Simulation summary

Within r²SCAN, the Mn-Co compound MnCo$_{7}$ (Im$\bar{3}$m) is found to have a volume of 11.3 Å3/atom.
Within revTPSS, lanthanum ruthenium boride (LaRu$_{3}$B$_{2}$) (P6/mmm) is found to have a volume of 13.4 Å3/atom. As measured, it has a volume of 13.63 Å³/atom (diffraction).
Be2SiS4 (P-42m) was studied in r2SCAN+rVV10, where its volume equals 17.4 Å3/atom.
Within r2SCAN+rVV10, tin tantalum oxide (SnTa$_{2}$O$_{6}$) (P$\bar{3}$1m) is found to have a volume of 13.9 Å3/atom. Experiment gives SnTa2O6 (Cc) a volume of 12.85 Å³/atom (diffraction).
Within r2SCAN+U, potassium nickel oxide (KNiO$_{2}$) (C2/m) is found to have a volume of 17.2 Å3/atom.
BHSe (P6$_{3}$mc) was studied in HSE06+D3, where its volume equals 13.8 Å3/atom.
yttrium tungstate (Pbcn) was studied in r2SCAN0, where its volume equals 16.9 Å3/atom.
Co4Ni3Pt (P4/mmm) was studied in r²SCAN, where its volume equals 11.4 Å3/atom.
Pd2Si (I4/mmm) was studied in r²SCAN, where its volume equals 15.3 Å3/atom. As measured, Pd2Si (P-62m) has a volume of 13.94 Å³/atom (diffraction).
Within HSE06, Sc2ZnC2 (I4/mmm) is found to have a volume of 13.9 Å3/atom.
MgCd2As2 (Ibca) was studied in r²SCAN, where its volume equals 25.1 Å3/atom.
Within r²SCAN, HfTaCAs (P63mc) is found to have a volume of 14.9 Å3/atom.
Within r²SCAN, the Hf-Nb-Os-Bi compound Hf$_{4}$NbOsBi$_{2}$ (I4/mcm) is found to have a volume of 21.5 Å3/atom.
Within r2SCAN+rVV10, Mg$_{3}$HgPo$_{4}$ (P$\bar{4}$3m) is found to have a volume of 36.8 Å3/atom.
titanium vanadium oxide (TiV$_{2}$O$_{7}$) (Pa$\bar{3}$) was studied in r2SCAN+U, where its volume equals 15.8 Å3/atom.
nickel metavanadate (C2/m) was studied in r2SCAN+U, where its volume equals 11.0 Å3/atom. In the lab, NiV2O6 (P-1) shows a volume of 10.88 Å³/atom (diffraction).
Within r2SCAN+rVV10, LiAgHg2CdTe4 (P-42m) is found to have a volume of 30.9 Å3/atom.
Be$_{4}$TeO$_{7}$ (P6$_{3}$mc) was studied in HSEsol, where its volume equals 8.9 Å3/atom. In experiments on Be4TeO7 (F-43m), the volume is 9.06 Å³/atom (diffraction).
K5CuO2(O2) (P212121) was studied in r2SCAN+U, where its volume equals 22.9 Å3/atom.
manganese(II) fluoride (Pbcn) was studied in HSE06, where its volume equals 13.0 Å3/atom. In the lab, MnF2 (P42/mnm) shows a volume of 13.11 Å³/atom (diffraction).
WC-type ZrSe (P$\bar{6}$m2) was studied in r²SCAN, where its volume equals 20.1 Å3/atom.
Ca$_{3}$BC$_{17}$ (Amm2) was studied in r²SCAN, where its volume equals 10.5 Å3/atom.
Within r²SCAN, Ir2S3 (Pbcn) is found to have a volume of 15.8 Å3/atom.
Sn3TeSe2 (Pnma) was studied in r2SCAN+rVV10, where its volume equals 29.0 Å3/atom.
germanium telluride (P2$_{1}$3) was studied in r2SCAN+rVV10, where its volume equals 27.3 Å3/atom. As measured, GeTe (Fm-3m) has a volume of 26.81 Å³/atom (diffraction).
aluminum hafnium niobium oxide (AlHfNbO$_{6}$) (P4$_{2}$nm) was studied in SCAN, where its volume equals 10.9 Å3/atom.
Within r²SCAN, Sc3S4 (I-43d) is found to have a volume of 17.9 Å3/atom.
nickel nitride (P6$_{3}$22) was studied in r²SCAN, where its volume equals 9.6 Å3/atom.
Within r²SCAN, the Zr-Fe-Zn compound ZrFe$_{4}$Zn (F$\bar{4}$3m) is found to have a volume of 13.8 Å3/atom.
Within HSE06, La2CdPdO6 (P21/c) is found to have a volume of 13.4 Å3/atom.
Within r²SCAN, magnesium scandium titanium nitride (MgSc$_{5}$Ti$_{13}$N$_{20}$) (P1) is found to have a volume of 10.1 Å3/atom.
Na3Li29Cu10Al22 (I-43m) was studied in r²SCAN, where its volume equals 14.9 Å3/atom.